Simulation summary

r2SCAN+U run on ZnMnCl4 (Fdd2) finished: computed band-gap energy = 3.30 eV
DFT-HSE06 run on MnGeO4 (I41md) finished: computed band-gap energy = 2.46 eV
r2SCAN+rVV10 run on BiGdSr (I4/mmm) finished: D_calc = 7.29 g/cm^3, formation energy ΔE_cp relative to the most competing phases = 9 meV/atom, E_coh = 3.84 eV atom⁻¹, density of states at the Fermi energy = 0.52 per eV per atom
DFT-r2SCAN run on K₂BF₄Cl (P-4m2) finished: electronic contribution to the dielectric constant from r2SCAN = 1.95
DFT-HSE06 run on InTlS₂ (I-4m2) finished: computed min. direct gap = 2.46 eV; vs experiment: InTlS2 (layered, C2/c): smallest direct gap 2.58 eV (10 K, absorption and reflection spectroscopy)
DFT-PBE run on ReVB (Cmcm) finished: shear elastic modulus = 186 GPa, Young's modulus E = 465 GPa
r2SCAN+rVV10 run on K2NaScBr6 (Fm-3m) finished: total magnetic moment per atom = 0.00 μ_B/atom
DFT-r2SCAN run on AuMn (P4/nmm) finished: highest magnetic moment on any atom = 4.08 Bohr magnetons, magnetic polarization J = 0.00 T, magnitude of the spin polarisation of the Fermi-level density of states = 0.0 %, energy of the lowest non-ferromagnetic order relative to the ferromagnetic state = -179 meV per magnetic atom; vs experiment: AuMn (CsCl type, tetragonally distorted at room temperature, P4/mmm): ordered moment 4.6 μB (for Mn, extrapolated to 0 K)
DD-RSH-CAM with spin-orbit coupling run on Li2TeI6 (P-31m) finished: offset of the lowest direct gap above the band gap calculated with DD-RSH-CAM = 0.00 eV
DFT-r2SCAN run on KRh4Zn2P2 (I4/mmm) finished: atomic volume = 17.0 Å^3/atom
r2SCAN+rVV10 run on MnNH₃S (P2₁/m) finished: D_calc = 2.18 g/cm^3, E_coh = 3.67 eV atom⁻¹
DFT-HSE06 run on Be₂CaSe₃ (Cmc2₁) finished: computed min. direct gap = 3.30 eV
DFT-r2SCAN run on MnCsAs (P4/nmm) finished: atomic volume = 29.4 Å^3/atom
an optimally tuned hybrid (PBE-based) run on CaLiP (P4/nmm) finished: computed E_g^dir − E_g (optimally tuned hybrid) = 0.08 eV, tuned short-range exact-exchange mixing parameter = 26.4 %, Wannier spread Ω of the orbital used for tuning = 3.07 Å²
r2SCAN+U run on Ba2GdWO6 (R-3) (remark: the magnetic order is undecided) finished: total magnetic moment per atom = 0.60 μ_B/atom
DFT-r2SCAN run on RhNbAs (Pnma) finished: shear elastic modulus = 69 GPa, Young's modulus E = 187 GPa